{"formula": "Ti3O", "sg": "R-3c, rhombohedral", "case": "fixed Zr3O cell", "xc": "DFT (LDA)", "electronic density of states near the Fermi level (within about 0.2 eV) [states/eV per atom]": 0.809}
{"formula": "Au6In", "sg": "P4/mmm", "xc": "DFT-r2SCAN", "formation energy per atom [eV/atom]": -0.01}
{"formula": "SrSn2Te3", "sg": "P-3m1, trigonal", "xc": "DFT-PBEsol", "lowest ω_opt(Γ) (< 0 if imaginary) [1/cm]": 49.91}
{"formula": "chalcopyrite CuAlS2", "case": "+3% (110) biaxial strain, out-of-plane dimension fixed", "xc": "DFT-r2SCAN", "elastic strain energy [meV per atom]": 20.05, "average in-plane stress (tensile positive) [GPa]": 5.467}
{"formula": "BaIn2Te4", "sg": "Cccm", "xc": "DFT-HSE06", "formation energy per atom [eV/atom]": -0.95}
{"formula": "Sc3In2N5", "sg": "I4/mmm, tetragonal", "xc": "PET-OMAD-S (machine-learned potential)", "remark": "without LO-TO splitting", "highest-frequency Γ mode without LO–TO splitting [1/cm]": 605}
{"formula": "CaSrGaSi", "sg": "Amm2, orthorhombic", "xc": "HSE03", "calculated band-gap energy [eV]": 0.00}
{"formula": "CaRh2P2", "sg": "I4/mmm, tetragonal", "xc": "DFT (LDA)", "electronic density of states near the Fermi level (within about 0.2 eV) [states/eV per atom]": 0.551}
{"formula": "LaMnSbO6", "sg": "P312, trigonal", "case": "-3% (10-10) biaxial strain, out-of-plane dimension fixed", "xc": "DFT-PBEsol", "remark": "without LO-TO splitting", "highest-frequency Γ mode without LO–TO splitting [1/cm]": 713}
{"formula": "chalcopyrite ZnSnAs2", "sg": "I-42d", "case": "-2.4% uniaxial strain along [001], other dimensions held", "xc": "vdW-DF2", "remark": "doubtful: differences from other cells or methods may come from unequal k-meshes, smearings or other settings; without LO-TO splitting", "highest-frequency Γ mode without LO–TO splitting [1/cm]": 206}
{"formula": "Ge2PtS6", "sg": "C2/m", "xc": "r²SCAN+rVV10", "volume [Å3/atom]": 19.7}
{"formula": "Co2MnSb", "sg": "Fm-3m, cubic", "case": "fixed Co2MnGa cell", "xc": "DFT-r2SCAN", "⟨d_NN⟩ [Å]": 2.458, "average distance from the Sb site to its 8 nearest neighbors [Å]": 2.458}
{"formula": "ZnCd3S2Te2", "sg": "Fmm2, orthorhombic", "xc": "HLE16", "CBM effective mass [m₀]": 0.19}
{"formula": "WSe2O", "sg": "P4/mmm", "xc": "PET-OMAD-S (machine-learned potential)", "volume [Å3/atom]": 22.9}
{"formula": "WV3C4", "sg": "Amm2, orthorhombic", "xc": "DFT-PBEsol", "volume [Å3/atom]": 11.5}
{"formula": "Rb2Te5", "sg": "C2/m, monoclinic", "xc": "DFT-HSE06", "calculated band-gap energy [eV]": 0.90}
{"formula": "RbTlIn2Cl4", "sg": "P2/m, monoclinic", "case": "biaxial ε_∥ = +1.2%, (010) plane", "xc": "DFT-PBEsol", "remark": "without LO-TO splitting", "highest-frequency Γ mode without LO–TO splitting [1/cm]": 150}
{"formula": "Ag3AuSe2", "sg": "R32, rhombohedral", "case": "ε = +2% along [11-20], all other strain components zero", "xc": "DFT-PBEsol", "lowest ω_opt(Γ) (< 0 if imaginary) [1/cm]": 52.05}
{"formula": "TaW5", "sg": "Cmmm", "case": "at 1.5 GPa", "xc": "DFT-r2SCAN", "electronic density of states near the Fermi level (within about 0.2 eV) [states/eV per atom]": 0.341}
{"formula": "TiO2", "sg": "P3221, trigonal", "lab value": "TiO2 (anatase, I41/amd): band gap 3.2 eV (bulk value)", "xc": "rSCAN", "calculated band-gap energy [eV]": 3.85}
{"formula": "RbAgBr2", "sg": "R-3m, rhombohedral", "xc": "DFT-r2SCAN", "remark": "without LO-TO splitting", "highest-frequency Γ mode without LO–TO splitting [1/cm]": 117}
{"formula": "ZnSe", "case": "+2% (110) biaxial strain, out-of-plane dimension fixed", "xc": "DFT (LDA)", "elastic strain energy [meV per atom]": 7.874, "average in-plane stress (tensile positive) [GPa]": 3.147}
{"formula": "AgF2", "sg": "P21/c, monoclinic", "case": "biaxial ε_∥ = -0.5%, (001) plane", "xc": "DFT-r2SCAN", "electronic density of states near the Fermi level (within about 0.2 eV) [states/eV per atom]": 0.428, "elastic strain energy [meV per atom]": 0.039, "average in-plane stress (tensile positive) [GPa]": -0.101}
{"formula": "Hg5S3Te2", "sg": "R3m, rhombohedral", "xc": "GAM", "formation energy per atom [eV/atom]": 0.04}
{"formula": "MgCd2S2Te", "sg": "P3m1, trigonal", "case": "biaxial ε_∥ = +4.5%, (0001) plane", "xc": "DFT-PBEsol", "volume [Å3/atom]": 28.5}
{"formula": "SrSe2", "sg": "C2/c, monoclinic", "xc": "DFT-PBEsol", "calculated smallest direct gap [eV]": 0.382}
{"formula": "Cu2ZrP2", "sg": "P-3m1, trigonal", "case": "fixed Cu2ZrAs2 cell", "xc": "DFT-HSE06", "remark": "without LO-TO splitting", "highest-frequency Γ mode without LO–TO splitting [1/cm]": 291}
{"formula": "IrAsTe", "sg": "Pmn21", "xc": "HISS", "volume [Å3/atom]": 20.1}
{"formula": "Ca2Zn2GeSn", "sg": "P-6m2", "case": "on the lattice of Sr2Zn2GeSn", "xc": "DFT-r2SCAN", "lowest ω_opt(Γ) (< 0 if imaginary) [1/cm]": 45.91}
{"formula": "Pb2AlTaO6", "sg": "Pmm2", "xc": "SevenNet-0 (machine-learned potential)", "volume [Å3/atom]": 12.6}
{"formula": "Cs2KOI", "sg": "P4/mmm", "xc": "DFT-r2SCAN", "remark": "doubtful", "hole eff. mass (directional harmonic avg.) [m₀]": 1.029}
{"formula": "tiemannite (HgSe)", "lab value": "volume 27.98 Å³/atom (diffraction)", "xc": "SCAN", "volume [Å3/atom]": 29.1}